When the (110) surface of cubic K2SiF6 [Fm-3m] (5.7 Å film) is calculated with DFT (PBEsol), the calculated band gap Eg is 6.9 eV. Experiment gives bulk K2SiF6 (Fm-3m) an optical gap of 9.6 eV (powder, 7.3 K, exciton peak in synchrotron VUV luminescence excitation spectrum). We ran HSE06@PBE on alpha-quartz SiO2 [P3221] and found that its calculated band gap Eg is 7.7 eV. In experiments on it, the band gap is 8.9 eV (hexagonal, direct). When cubic intermetallic YTaW4 [F-43m] is calculated with DFT-LDA, the calculated band gap Eg is 0.0 eV. We ran HSE06@PBE on the (10-10) wurtzite cadmium telluride surface [P63mc] (8.1 Å film) and found that its calculated band gap Eg is 2.0 eV. In the lab, CdTe (wurtzite, P63mc) shows a band gap of 1.53 eV (nanostructure, micro-photoluminescence). When a 2D form of 3R-MoSSe [R3m] (4 layers) is calculated with hybrid DFT (HSE06) (remark: doubtful: the step to a band edge, which was taken from another method's bands, may not hold here), the calculated band gap Eg is 0.2 eV. Experimentally, MoSSe (P3m1) has a band gap of 1.96 eV (film, 1 layer, 13 K, scanning tunnelling spectroscopy). We ran DFT (r2SCAN) on CsGaS2-mC16 [C2/c] and found that its calculated band gap Eg is 3.8 eV. When orthorhombic hafnium niobium boride HfNbB4 [Immm] is calculated with DFT (PBEsol), the calculated band gap Eg is 0.0 eV. When the (001) orthorhombic barium fluoride surface (8.0 Å film) is calculated with HSE03, the calculated band gap Eg is 7.4 eV. When bulk BaF2 (Fm-3m) is measured, the band gap is 10.6 eV (probably a direct gap, at 298 K, by two-photon absorption).